DFT results

Cu₂CdSnTe₄ [I-42m, #121] by r2SCAN meta-GGA (remark: without LO-TO splitting) -> highest Γ-point phonon frequency 187 cm-1; vs measured: highest zone-centre phonon 196 cm⁻¹ (powder, Raman)
CaMgAu₂ [P4/mmm, #123], +1.2% shear strain between [100] and [001] by HSE06 hybrid DFT (remark: without LO-TO splitting) -> highest Γ-point phonon frequency 232 cm-1
ScAlN₂ [P-4m2, #115] by r2SCAN meta-GGA (remark: without LO-TO splitting) -> highest Γ-point phonon frequency 669 cm-1
TiRuCoGa [F-43m, #216], at 8 GPa by SevenNet-0 (machine-learned potential) (remark: without LO-TO splitting) -> highest Γ-point phonon frequency 202 cm-1
Sc5InN6 [P2/m] by MACE-MPA-0 (machine-learned potential) (remark: without LO-TO splitting) -> highest Γ-point phonon frequency 626 cm-1
AlNbO4 [F-43m] by DFT-LDA (remark: without LO-TO splitting) -> highest Γ-point phonon frequency 1051 cm-1
Mn2AlB2 MAB phase [Cmmm], +3% biaxial strain in the (001) plane by r2SCAN meta-GGA (remark: without LO-TO splitting) -> highest Γ-point phonon frequency 836 cm-1
Zn₇S₂Se₂Te₃ [R3m, #160] by r2SCAN meta-GGA (remark: without LO-TO splitting) -> highest Γ-point phonon frequency 323 cm-1
AgF2 [P21/c], +0.5% biaxial strain in the (001) plane by DFT (PBEsol) (remark: without LO-TO splitting) -> highest Γ-point phonon frequency 467 cm-1
Ti₂CuPd₅ [I4/mmm, #139], -2.4% biaxial strain in the (001) plane by DFT (PBEsol) (remark: without LO-TO splitting) -> highest Γ-point phonon frequency 263 cm-1
KCl₂ [C2/m, #12] by r2SCAN meta-GGA (remark: without LO-TO splitting) -> highest Γ-point phonon frequency 384 cm-1
NbRh [P4/mmm], +1.6% biaxial strain in the (100) plane, other dimensions held by DFT (PBEsol) (remark: without LO-TO splitting) -> highest Γ-point phonon frequency 202 cm-1
InGa₃AlSb₅ [R3m, #160], -2% biaxial strain in the (0001) plane by GAM (remark: without LO-TO splitting) -> highest Γ-point phonon frequency 302 cm-1
RuGaGe [F-43m, #216] by HSE06 hybrid DFT (remark: without LO-TO splitting) -> highest Γ-point phonon frequency 185 cm-1
In₃AlPSb₃ [R3m, #160], on the lattice of Ga3AlPSb3 by DFT (PBEsol) (remark: without LO-TO splitting) -> highest Γ-point phonon frequency 472 cm-1
NbPt2Cu [Pmmm] by PET-OMat-S (machine-learned potential) (remark: without LO-TO splitting) -> highest Γ-point phonon frequency 212 cm-1